DFT results

| Compound | Symmetry | Case | Theory | Computed smallest valence-to-conduction band gap at the same k-point [eV] | expt. |
|---|---|---|---|---|---|
| SrC2-II | - | under uniaxial strain of -3% in the [001] direction, other dimensions fixed | optB88-vdW | 2.246 | - |
| Mg3Ti2O7 | Cmc21 | - | DFT (r2SCAN) | 3.308 | - |
| MgZnGeO4 | Imma | -2% uniaxial strain along [100] | DFT (PBE) | 2.008 | - |
| GaAl2BAs4 | Cm | - | PBE+D3(BJ) | 0.310 | - |
| MgZnCl4 | - | sheet | hybrid DFT (HSE06) | 6.531 | - |
| 4H-ZnS | P63mc | - | DFT (LDA) | 2.169 | band gap = 3.85 eV (4H) |
| RbAgGeF6 | P3m1 | - | HSE06@PBE | 5.082 | - |
| SrCa2F6 | P-3m1 | -1.2% biaxial strain in the (0001) plane | DFT (r2SCAN) | 8.110 | - |
| InGa4AlN6 | P3m1 | - | DFT (PBE) | 1.091 | - |
| Mg2SiO4 | Fd-3m | - | PBE0 | 7.407 | Mg2SiO4 (forsterite, Pnma): optical gap = 7.5 eV (single crystal, onset of absorption, possibly excitonic, band gap may be higher, optical transmission) |
| BaAl2ZrO6 | P21/m | under an applied pressure of 1.5 GPa | rev-vdW-DF2 | 2.570 | - |
| Cd2WMoO8 | P2 | uniaxial strain ε = +1.2% along [001] | PBE+rVV10L | 2.488 | - |
| BaSrTi2O6 | R3m | - | GW (G0W0@PBEsol) | 3.712 | BaSrTi2O6 (alloy, Pm-3m): smallest direct gap = 3.96 eV (film, optical transmittance) |
| MgZnO2 | P3m1 | - | r2SCAN+rVV10 | 2.248 | MgZnO2 (alloy, P63mc): band gap = 4.5 eV (film) |
| Ruddlesden–Popper KLaTiO4 | - | under an applied pressure of 2.5 GPa | AM05 | 2.628 | KLaTiO4 (P4/nmm) at ambient pressure: band gap = 4.09 eV (powder) |
| La4Y2O9 | R3 | under biaxial strain of -0.5% in the (0001) plane | DFT (PBEsol) | 4.054 | - |
| CdZnSn2O6 | R3 | - | DFT (PBE) | 1.172 | - |
| Mo3Se5S | - | sheet, +1.5% biaxial strain in its plane | hybrid DFT (HSE06) | 1.784 | - |
| BaBr2 | Fm-3m | at the lattice parameters of BaCl2 | GW (G0W0@PBE) | 6.898 | - |
| ordered Ge1.5Si1.5N4 | C2 | - | PBE+D3 | 3.120 | - |
| zinc-blende AlP | F-43m | -0.8% biaxial strain in the (111) plane | WC | 3.023 | unstrained AlP (zincblende, F-43m): smallest direct gap = 3.62 eV (300 K, excitonic gap, photoluminescence) |
| low quartz (SiO2) | - | - | hybrid DFT (HSE06) | 7.829 | SiO2 (P42/mnm): optical gap = 8.75 eV (single crystal, 290 K, optical absorption threshold) |
| Ca2PI | R-3m | uniaxial strain ε = +1.2% along [11-20] | GLLB-SC | 3.678 | - |
| In2AlP3 | P3m1 | - | HSEsol | 1.927 | - |
| MoSeTe | P-6m2 | under biaxial strain of +1.2% in the (0001) plane | HSE06@PBE | 1.012 | - |
| Al4P3N | P-43m | - | hybrid DFT (HSE06) | 1.398 | - |
| Ge2ZrSiO6 | Pmm2 | on the lattice of Ge2ZrTiO6 | DFT (PBE) | 2.321 | - |
| AlBNP | P3m1 | at the lattice parameters of GaBNP | DFT (r2SCAN) | 1.557 | - |
| In3AlB2N6 | Cm | under an applied pressure of 2.5 GPa | DFT (PBEsol) | 0.668 | - |
| ZrSiC2 | P3m1 | under biaxial strain of +1.6% in the (0001) plane | HSE06@PBE | 1.747 | - |
| ScAlGa2N4 | R3m | - | DFT (PBE) | 1.999 | - |
| MgCdZn8Se10 | P3m1 | (10-10) in-plane biaxial strain of +3%, no out-of-plane cell relaxation | DFT (PBEsol) | 0.671 | - |